Computed values

compound; symmetry; system; theory; remark; theoretical band gap [eV]; experimental value
Sn2CSi5; Cmm2; at 1 GPa; revTPSS; -; 0.00; -
cubic GeTe; Fm-3m; -; HSE06 hybrid DFT; doubtful: the step to a band edge, which was taken from another method's bands, may not hold here; 0.31; GeTe (amorphous): optical gap = 0.7 eV (298 K, Tauc gap)
GaInCu2O4; P-3m1; [0001] axis strained by +1.5%, remaining dimensions unchanged; WC; -; 0.33; -
Sc2YN3; P-3m1; uniaxially strained by -1% along [0001]; PBEsol0; doubtful: the step to a band edge, which was taken from another method's bands, may not hold here; 1.45; -
Sn3SiO8; R-3; -; DFT (PBEsol); -; 1.25; -
SrCaTi2O6; P4mm; +3.6% biaxial strain in the (001) plane, other dimensions held; DFT-LDA; -; 1.65; -
α-Si3N4; P31c; +0.5% biaxial strain in the (0001) plane; GFN1-xTB (tight binding); -; 5.06; unstrained Si3N4 (P31c): optical gap = 5.6 eV (powder, diffuse reflectance edge)
zincblende InSb; F-43m; at a pressure of 2 GPa; r2SCAN meta-GGA; -; 0.28; InSb (sphalerite, F-43m) at ambient pressure: band gap = 0.17 eV (300 K, direct)